Calculations on tetragonal Mn2RhSn (space group I-4m2) with r2SCAN yield an atomic volume of 15.7 Å3/atom. Calculations on Li2InGa (space group P63/mmc) with r2SCAN yield an atomic volume of 19.3 Å3/atom. Calculations on Ni2BeAs (space group Pmmn) with PBE yield an atomic volume of 11.1 Å3/atom. With r2SCAN, we obtain for KRuIrSb2 (space group P4/nmm) an atomic volume of 25.5 Å3/atom. Calculations on Li3Sn (space group Fm-3m) with PBE yield an atomic volume of 17.8 Å3/atom. With r2SCAN, we obtain for Li2Nb3S6 (space group R3m) an atomic volume of 17.1 Å3/atom. With r²SCAN+rVV10, we obtain for Ra2SrAg3Sb3 (space group P6322) an atomic volume of 31.6 Å3/atom. With r²SCAN+rVV10, we obtain for NaMnCl3 (space group R-3) an atomic volume of 22.7 Å3/atom. As measured, NaMnCl3 (R-3) has a volume of 23.36 Å³/atom (diffraction). Calculations on TiFeNi2 (space group P63/mmc) with r2SCAN yield an atomic volume of 11.8 Å3/atom. Calculations on NaLuO2 (space group I41/amd) with r2SCAN yield an atomic volume of 12.8 Å3/atom. With r²SCAN+U, we obtain for K2Ni3O6(O2) (space group P-1) an atomic volume of 14.5 Å3/atom. With r2SCAN, we obtain for famatinite-type Cu3AsSe4 an atomic volume of 21.4 Å3/atom. Calculations on Y2Cu6Zn11 (space group R-3m) with r2SCAN yield an atomic volume of 14.6 Å3/atom. Calculations on Na2ZnSi (space group Cmcm) with PBE yield an atomic volume of 23.1 Å3/atom. With PBE, we obtain for Co3Si (space group P63/mmc) an atomic volume of 10.5 Å3/atom. Calculations on Li2VBr2Cl2 (space group Cmmm) with r2SCAN yield an atomic volume of 21.1 Å3/atom.